Within HSE06@PBE, baddeleyite-type HfO2 is found to have a theoretical widest gap near the Fermi level of 5.857 eV and a theoretical gap between filled and empty levels of 5.857 eV. When HfO2 (P21/c) is measured, the band gap is 5.8 eV (monoclinic). A neutral missing Te atom (VTe) in InTe (#194) (Te-rich environment, 32 atoms per supercell) was studied in SevenNet-0+D3(BJ) (machine-learned potential), where its defect formation energy equals 1.65 eV. Within WC, a neutral interstitial O atom (O_i) in InGa2P3 (#156) (pure-element reservoirs, 24-atom supercell) (remark: doubtful: it includes the strain energy of another functional's geometry) is found to have a defect formation energy of -1.33 eV. IrSbTe (#29) was studied in PET-OMat-S (machine-learned potential), where its volume equals 22.6 Å³ per atom. Within DFT (PBEsol), trigonal Mg3Sb2 (-1.5% biaxial strain in the (0001) plane) is found to have a lattice constant a of 4.484 Å and a lattice constant c of 7.238 Å. In the lab, unstrained Mg3Sb2 (La2O3 type (D5_2), P-3m1) shows a = 4.57, c = 7.23 Å. A substitutional N impurity at the O site (NO) (site 1 of 9) in Ba2SrTi3O9 (#6) (dopant: N, 5.56%) was studied in DFT (PBE), where its net spin moment of the cell equals 1 μB and its largest spin moment on one atom equals 0.593 μB. A (100)-oriented surface of PdSe2 (#205) (6.3 Å thick layer) was studied in PW91, where its work function equals 5.02 eV. In experiments on PdSe2 (puckered pentagonal layered, Pbca), the work function is 4.88 eV (film, 20 layers, Kelvin probe force microscopy). The (11-20) surface of YInN2 (R-3m) (5.2 Å film) was studied in DFT (PBE), where its surface energy equals 1.91 J/m². Within SevenNet-l3i5+D3(BJ) (machine-learned potential), SnSi5C6 (P3m1) is found to have a bulk modulus of 215 GPa. A neutral Te-on-Se antisite (TeSe) (site 1 of 4) in WMoSe2Te2 (#156) (48 atoms per supercell) was studied in r2SCAN+rVV10, where its theoretical widest gap near the Fermi level equals 0.347 eV and its theoretical gap between filled and empty levels equals 0.347 eV. Within DFT (r2SCAN), the (001) surface of Zr2AlN3 (I4/mmm) (6.7 Å film) (remark: doubtful: it includes the strain energy of another functional's geometry) is found to have a surface energy of 1.81 J/m². A (110)-oriented surface of RuNi (#123) (12.8 Å thick layer) was studied in DFT (PBE), where its work function equals 4.87 eV.